Computed values

With DFT (PBE), we obtain for FeNiSi2 [No. 4] (+3% uniaxial deformation along [100]) a lattice constant a of 4.588 Å, a lattice constant b of 4.434 Å, a lattice constant c of 4.430 Å, a density of 6.293 g/cm³, a mean distance to the nearest neighbour of 2.309 Å and a shortest distance from Si to its first shell of neighbours of 2.293 Å.
With PBE+D3(BJ), we obtain for WMoS3Se [No. 156] (-1.6% isotropic strain within the (0001) plane) a lattice constant a of 3.131 Å, a lattice constant c of 12.32 Å, a density of 7.220 g/cm³, a mean distance to the nearest neighbour of 2.416 Å, a shortest distance from Se to its first shell of neighbours of 2.520 Å and a longest distance from Se to its first shell of neighbours of 2.520 Å.
With DFT (PBEsol), we obtain for bütschliite K2CaC2O6 (-1% isotropic strain within the (10-10) plane) a lattice constant a of 5.388 Å, a lattice constant c of 17.82 Å, a density of 2.672 g/cm³, a mean distance to the nearest neighbour of 1.658 Å, a shortest distance from K to its first shell of neighbours of 2.791 Å and a longest distance from K to its first shell of neighbours of 2.968 Å. Experiment gives unstrained K2CaC2O6 (bütschliite, R-3m) a = 5.38, c = 18.12 Å and a density of 2.61 g/cm³ (X-ray density).
Calculations on MgCd2Se3 [P21] with r2SCAN meta-GGA yield a lattice constant a of 4.303 Å, a lattice constant b of 6.995 Å, a lattice constant c of 11.36 Å, a density of 4.809 g/cm³, a mean distance to the nearest neighbour of 2.601 Å and a β of the conventional cell of 100.9 °.
With PBE+U, we obtain for Eu2MgTi3O9 [No. 42] a lattice constant a of 7.707 Å, a lattice constant b of 23.29 Å and a lattice constant c of 7.755 Å.
With DFT (PBE), we obtain for MoNiSi [F-43m] a lattice constant a of 5.603 Å, a density of 6.901 g/cm³ and a mean distance to the nearest neighbour of 2.426 Å.
With DFT (PBEsol), we obtain for TaW2Mo [P2/m] (+0.75% biaxial strain in the (001) plane) a lattice constant a of 2.777 Å, a lattice constant b of 4.527 Å, a lattice constant c of 5.220 Å, a density of 16.59 g/cm³, a mean distance to the nearest neighbour of 2.723 Å and a shortest distance from Mo to its first shell of neighbours of 2.724 Å.
With DFT (PBE), we obtain for LaYO3 [No. 156] a lattice constant a of 3.812 Å, a lattice constant c of 6.047 Å, a density of 6.018 g/cm³, a mean distance to the nearest neighbour of 2.333 Å, a shortest distance from Y to its first shell of neighbours of 2.232 Å and a longest distance from Y to its first shell of neighbours of 2.244 Å.
Calculations on Li2Co3TaO8 [No. 166] with DFT (PBEsol) yield a lattice constant a of 5.770 Å, a lattice constant c of 13.87 Å, a density of 6.225 g/cm³ and a mean distance to the nearest neighbour of 1.907 Å.
Calculations on Pt2PdNiSi4 [No. 6] (-1% isotropic strain within the (010) plane) with DFT-LDA yield a lattice constant a of 5.365 Å, a lattice constant b of 3.541 Å, a lattice constant c of 5.794 Å, a density of 10.07 g/cm³, a mean distance to the nearest neighbour of 2.352 Å and a shortest distance from Pt to its first shell of neighbours of 2.331 Å.
With DFT (PBE), we obtain for Cr5ZnAs3 [P-3c1] a lattice constant a of 7.540 Å and a lattice constant c of 5.005 Å.
Calculations on W3GeSi5 [No. 42] with r2SCAN meta-GGA yield a lattice constant a of 4.573 Å, a lattice constant b of 13.72 Å, a lattice constant c of 7.862 Å, a density of 10.30 g/cm³, a mean distance to the nearest neighbour of 2.590 Å and a shortest distance from Si to its first shell of neighbours of 2.580 Å.
With DFT (PBE), we obtain for C54-TiSi2 (-2.4% isotropic strain within the (010) plane) a lattice constant a of 4.691 Å, a lattice constant b of 8.302 Å, a lattice constant c of 8.352 Å, a density of 4.250 g/cm³, a mean distance to the nearest neighbour of 2.486 Å and a shortest distance from Ti to its first shell of neighbours of 2.500 Å. As measured, TiSi2 (Fddd) has a = 4.8, b = 8.268, c = 8.552 Å (diffraction, on the paper's own axes). As measured, unstrained TiSi2 (Fddd) has a density of 4.07 g/cm³.
Calculations on NbW2Al6 [C222] with DFT (PBEsol) yield a lattice constant a of 4.872 Å, a lattice constant b of 8.443 Å, a lattice constant c of 6.814 Å, a density of 7.376 g/cm³ and a mean distance to the nearest neighbour of 2.642 Å.
With DFT (PBEsol), we obtain for CuAlF4 [No. 65] (remark: doubtful) a lattice constant a of 6.776 Å.
Calculations on CoPt4Ni3Si8 [No. 6] (+1.6% uniaxial deformation along [001]) with DFT (PBE) yield a lattice constant a of 5.378 Å, a lattice constant b of 3.446 Å, a lattice constant c of 11.91 Å, a density of 9.326 g/cm³, a mean distance to the nearest neighbour of 2.351 Å and a shortest distance from Ni to its first shell of neighbours of 2.257 Å.
With DFT (PBE), we obtain for Ga2AlInO6 [No. 146] (-3% isotropic strain within the (0001) plane) a lattice constant a of 4.989 Å, a lattice constant c of 13.96 Å, a density of 6.248 g/cm³, a mean distance to the nearest neighbour of 1.924 Å, a shortest distance from Ga to its first shell of neighbours of 1.921 Å and a longest distance from Ga to its first shell of neighbours of 2.087 Å.
With DFT (PBE), we obtain for Si a lattice constant a of 5.475 Å, a density of 2.273 g/cm³ and a mean distance to the nearest neighbour of 2.371 Å. Experiment gives it a = 5.43 Å (diamond, 300 K) and a density of 2328 kg/m³ (300 K, n-type).
With DFT (PBE), we obtain for TbCo6Ge6 [No. 191] a lattice constant a of 5.106 Å and a lattice constant c of 7.852 Å.
With DFT (PBEsol), we obtain for PdNiGe2 [Pmn21] (+2.4% uniaxial strain along [010]) a lattice constant a of 3.459 Å, a lattice constant b of 5.669 Å, a lattice constant c of 5.961 Å, a density of 8.818 g/cm³, a mean distance to the nearest neighbour of 2.408 Å and a shortest distance from Ge to its first shell of neighbours of 2.407 Å.
With DFT (PBEsol), we obtain for Ti3C2Ge [No. 194] (-2% uniaxial deformation along [1-100]) a lattice constant a of 3.024 Å, a lattice constant c of 17.80 Å, a density of 5.592 g/cm³, a mean distance to the nearest neighbour of 2.183 Å, a shortest distance from Ti to its first shell of neighbours of 2.056 Å and a longest distance from Ti to its first shell of neighbours of 2.177 Å. In the lab, unstrained Ti3C2Ge (312 MAX phase, P63/mmc) shows a density of 5.6 g/cm³. In the lab, unstrained Ti3C2Ge (P63/mmc) shows a = 3.084, c = 17.8 Å (powder, energy-dispersive XRD).
With DFT (PBE), we obtain for Ga2Al2N3P [No. 8] (+3.6% uniaxial deformation along [010]) a lattice constant a of 12.23 Å, a lattice constant b of 3.477 Å, a lattice constant c of 5.732 Å, a density of 4.050 g/cm³, a mean distance to the nearest neighbour of 1.996 Å and a shortest distance from Ga to its first shell of neighbours of 2.011 Å.
With DFT (PBEsol), we obtain for beta-Ag2Te (-3% isotropic strain within the (010) plane) a lattice constant a of 7.598 Å, a lattice constant b of 4.572 Å, a lattice constant c of 8.715 Å, a density of 8.921 g/cm³, a mean distance to the nearest neighbour of 2.758 Å and a shortest distance from Ag to its first shell of neighbours of 2.750 Å. In the lab, Ag2Te (monoclinic beta phase, P21/c) shows a = 8.162, b = 4.467, c = 8.973 Å (P21/c setting, on the paper's own axes). In the lab, unstrained Ag2Te (hessite, P21/c) shows a density of 8.4 g/cm³.
Calculations on Sn3GeO8 [I-42m] (at 10 GPa) with DFT (PBEsol) yield a lattice constant a of 4.895 Å, a lattice constant c of 10.37 Å, a density of 7.443 g/cm³, a mean distance to the nearest neighbour of 1.921 Å, a shortest distance from Sn to its first shell of neighbours of 2.002 Å and a longest distance from Sn to its first shell of neighbours of 2.156 Å.